{"compound": "Pb2SnS3", "space_group": "#164", "system": "at 2 GPa", "method": "GGA-PBE", "remark": "without LO-TO splitting", "highest-frequency Γ mode without LO–TO splitting [cm^-1]": 236}
{"compound": "baddeleyite (zirconium(IV) oxide)", "system": "+2.25% biaxial strain in the (001) plane, other dimensions held", "method": "HSE06@PBE", "theoretical E_gap [eV]": 5.6, "experimental value": "unstrained ZrO2 (P21/c): band gap = 5.3 eV"}